| crystal | symmetry | case | theory | average volume per atom [Å³ per atom] | measured |
|---|---|---|---|---|---|
| InCu4Sn | No. 216 | - | vdW-DF-cx | 15 | - |
| ordered Mg0.2Hg0.8O | No. 82 | - | DFT-PBEsol | 16 | - |
| GaAl4N2P3 | I-4m2 | -1.6% biaxial strain in the (001) plane | DFT (LDA) | 15 | - |
| AuAgCl6 | No. 148 | -0.5% biaxial strain in the (0001) plane | CHGNet 0.3.0 (machine-learned potential) | 24 | - |
| TlGa4AlSb6 | P3m1 | - | HISS+SOC | 30 | - |
| PdLiIn2 | No. 225 | - | DFT-PBEsol | 17 | - |
| niobium | No. 70 | +0.75% biaxial strain in the (010) plane | DFT-r2SCAN | 18 | unstrained Nb (Im-3m): volume = 18.07 Å³/atom (diffraction) |
| As2Se3 | P-3m1 | at 2 GPa | r²SCAN+rVV10 | 22 | As2Se3 (P21/c) at ambient pressure: volume = 25.62 Å³/atom (diffraction) |
| Hg3Ga3Te2SeI3 | No. 157 | - | PET-OMat-S+D3(BJ) (machine-learned potential) | 32 | - |
| ordered Ba0.5Ca0.5NbB4 | No. 71 | - | AM05 | 11 | - |
| NiSnF6 | No. 148 | - | r²SCAN+rVV10 | 12 | volume = 13.18 Å³/atom (diffraction) |
| Rh10SnPb | No. 12 | - | DFT-PBEsol | 15 | - |
| ordered Ba0.25Ca0.75S | No. 65 | - | DFT-r2SCAN | 26 | - |
| MnAlH6 | No. 148 | - | DFT-PBEsol | 7 | - |
| LaIrGaN | P4/nmm | - | DFT-PBEsol | 17 | - |
| Ge2As2Te5 | No. 164 | -2.25% uniaxial strain along [11-20] | r²SCAN+rVV10 | 27 | - |